{"compound": "Ga2PSb", "space_group": "No. 31", "system": "(100) slab, 8.3 Å thick film", "method": "LDA", "remark": "doubtful: it includes the strain energy of another functional's geometry", "surface energy per unit area [J/m²]": 0.61}
{"compound": "InC", "space_group": "No. 194", "system": "(0001) slab, 7.5 Å thick film", "method": "revPBE+D3(BJ)", "remark": "doubtful: it includes the strain energy of another functional's geometry", "surface energy per unit area [J/m²]": 0.83}
{"compound": "CdHg3Te4", "space_group": "P-43m", "system": "neutral Cd vacancy, 32-atom cell, from the pure elements", "method": "PBEsol", "remark": "doubtful", "defect formation energy [eV]": 1.77}
{"compound": "MnAu4", "space_group": "I4/m", "system": "(110) surface, 13.6 Å film", "method": "LDA", "N(E) within ~0.2 eV of EF [states/eV per atom]": 0.407, "spin polarization near EF [%]": -27.67, "largest on-site spin moment [μ_B]": 3.931}
{"compound": "SrCaZr2Nb4O16", "space_group": "No. 5", "method": "PBE", "mass density [g/cm^3]": 5.258, "avg. NN distance rNN [Å]": 1.954, "a-axis lattice constant [Å]": 7.579, "cell length b [Å]": 11.05, "c [Å]": 7.075, "angle between the a and c axes of the conventional cell [°]": 92.09}
{"compound": "NaYO2", "space_group": "No. 166", "system": "(11-20) slab, 6.8 Å thick film", "method": "PBE", "theoretical band gap [eV]": 2.59}
{"compound": "YNi2B2C", "space_group": "I4/mmm", "system": "(100) surface, 5.3 Å film", "method": "PBE", "N(E) within ~0.2 eV of EF [states/eV per atom]": 0.531}
{"compound": "W2Mo2S7Te", "space_group": "No. 1", "system": "point defect As_S (site 7 of 7), 1/14 substitution", "method": "optB88-vdW", "theoretical energy gap between occupied and unoccupied states [eV]": 0.000}
{"compound": "YCo2Ge2", "space_group": "No. 139", "system": "(100) slab, 5.9 Å thick film", "method": "r2SCAN", "remark": "doubtful: it includes the strain energy of another functional's geometry", "surface energy per unit area [J/m²]": 2.01}
{"compound": "β-Li3PO4", "system": "point defect Si_P, 1/4 substitution", "method": "WC", "cell spin magnetic moment [μ_B]": 1, "largest on-site spin moment [μ_B]": 0.220}
{"compound": "Mg2Zn3S5", "space_group": "No. 160", "system": "point defect Br_S (site 5 of 5), 20% Br doping", "method": "AM05", "theoretical widest gap in the density of states around EF [eV]": 1.282, "theoretical energy gap between occupied and unoccupied states [eV]": 0.000}
{"compound": "WMoO6", "space_group": "No. 6", "system": "vanadium substituting for tungsten, 1/4 substitution", "method": "rev-vdW-DF2", "remark": "doubtful", "cell spin magnetic moment [μ_B]": 0.331, "largest on-site spin moment [μ_B]": 0.030}
{"compound": "Y7ScIn4N12", "space_group": "No. 139", "method": "PBEsol", "E_form [eV/atom]": -1.15}
{"compound": "Pb2SSe", "space_group": "No. 123", "method": "PBE", "volume per atom [Å³ per atom]": 28.6}
{"compound": "Al2PAs", "space_group": "P3m1", "system": "(11-20) surface, 7.9 Å film", "method": "PBE", "theoretical band gap [eV]": 1.79}
{"compound": "alpha-quartz GeO2", "space_group": "No. 154", "method": "SevenNet-l3i5+D3(BJ) (machine-learned potential)", "E_form [eV/atom]": -1.65, "measured": "formation enthalpy -550 kJ/mol, or -1.9 eV/atom (298 K, thermochemical tables)"}
{"compound": "Cd2HgSeTe2", "space_group": "No. 156", "system": "(11-20) slab, 6.8 Å thick film", "method": "HSEsol", "IP [eV]": 5.76}
{"compound": "Sn2GeSi", "space_group": "No. 160", "system": "(11-20) slab, H-terminated 6.4 Å slab", "method": "PBEsol", "surface formation energy with respect to the bulk and H2 molecules [J/m²]": 0.365}
{"compound": "InBP2", "space_group": "No. 160", "system": "(11-20) slab, 7.3 Å thick film", "method": "LDA", "IP [eV]": 5.21}
{"compound": "CdSnO3", "space_group": "R32", "method": "PBE", "theoretical band gap [eV]": 0.37, "measured": "CdSnO3 (perovskite): band gap 3.0 eV"}
{"compound": "PtAu", "space_group": "P4/mmm", "method": "r2SCAN", "K0 [GPa]": 208}
{"compound": "Mg2H4MoWO10", "space_group": "No. 1", "method": "PBE0@PBE", "theoretical band gap [eV]": 6.73}
{"compound": "SnGeN2", "space_group": "No. 46", "system": "(010) slab, 11.7 Å thick film", "method": "PBE", "IP [eV]": 4.44}
{"compound": "InGaZnO4", "space_group": "No. 160", "method": "PBE0", "theoretical widest gap in the density of states around EF [eV]": 3.687, "theoretical energy gap between occupied and unoccupied states [eV]": 3.687, "measured": "InGaZnO4 (R-3m): band gap 3.5 eV (single crystal)"}